With LAK, we obtain for TiIrO4 (space group Cmmm) a DOS within ~0.2 eV of E_F of 0.385 states/eV per atom.

Calculations on Tl3AsSe3 (space group R3m) with PET-OMat-S (machine-learned potential) yield a formation enthalpy of -0.32 eV per atom.

Calculations on In2GaAl3N6 (space group Cm) (under +4.5% shear between [100] and [010]) with HSE06@PBE yield a theoretical electronic band gap of 2.77 eV.

With DFT (PBEsol), we obtain for AsInP2 (space group Cm) a formation enthalpy of 0.08 eV per atom.

Calculations on TiPO4 (space group Cmcm) (+0.5% (010) biaxial strain) with PBE+U (remark: doubtful) yield a DOS within ~0.4 eV of E_F of 0.115 states/eV per atom.

Calculations on MoSTe (space group R3m) (-0.8% (0001) biaxial strain) with optB88-vdW yield a total energy per atom referenced to zero strain of 1.859 meV/atom and a mean in-plane normal stress in the tension-positive convention of -1.641 GPa.

Calculations on Ba2AlTaO6 (space group Fm-3m) with DFT (PBE) yield a crystal density of 7.359 g/cm3, an average nearest-neighbour interatomic distance of 2.172 Å, a lattice parameter a of 8.053 Å and an Al-site bond length averaged over the 6 nearest neighbours of 1.999 Å.

With WC, we obtain for Sr2MgB2O6 (space group C2/m) (-1.5% (010) biaxial strain) (remark: doubtful) a harmonic mean of the directional hole effective masses of 2.362 mₑ.

With rev-vdW-DF2, we obtain for a two-dimensional crystal of GaS (cell parameters taken from GaSe) (remark: doubtful) a harmonic mean of the directional hole effective masses of 1.760 mₑ.

Calculations on cubic perovskite BaTiO3 with r2SCAN meta-GGA yield a V/N of 12.7 Å³ per atom. In experiments on BaTiO3 (Pm-3m), the volume is 13.61 Å³/atom (diffraction).

Calculations on Rb4HCl3 (space group P4/mmm) (-0.5% (100) biaxial strain) with PBEsol+D3 yield a total energy per atom referenced to zero strain of 0.137 meV/atom and a mean in-plane normal stress in the tension-positive convention of -0.137 GPa.

Calculations on AgNbS3 (space group R3) (R3 configuration, 50% heteroatomic pairs) with r2SCAN meta-GGA yield a V/N of 20.7 Å³ per atom.